* V<sub>2</sub>O<sub>5</sub> (P2<sub>1</sub>/m): r²SCAN+U+rVV10 volume 13.9 Å³ per atom; vs lab value: V2O5 (Pmmn): volume = 12.65 Å³/atom (diffraction)
* Al<sub>3</sub>NTe<sub>3</sub> (P6<sub>3</sub>/m): r²SCAN+rVV10 volume 28.7 Å³ per atom
* In<sub>2</sub>Te<sub>5</sub>(I): r²SCAN+rVV10 volume 35.1 Å³ per atom; vs lab value: In2Te5 (C2/c): volume = 35.19 Å³/atom (diffraction)
* NiCo<sub>2</sub>V<sub>2</sub>Ti<sub>9</sub>C<sub>11</sub> (P4/mmm): DFT-r2SCAN volume 10.2 Å³ per atom
* Co<sub>2</sub>TiMgB<sub>8</sub> (Amm2): DFT-r2SCAN volume 8.2 Å³ per atom
* GaMo<sub>3</sub>C<sub>2</sub> (P-6m2), NSP calculation: DFT-r2SCAN volume 12.1 Å³ per atom
* GaTa<sub>3</sub>BaN (P4/nmm): DFT-r2SCAN volume 22.4 Å³ per atom
* HfMn<sub>3</sub>SrN<sub>5</sub> (Cmcm): DFT-r2SCAN volume 12.3 Å³ per atom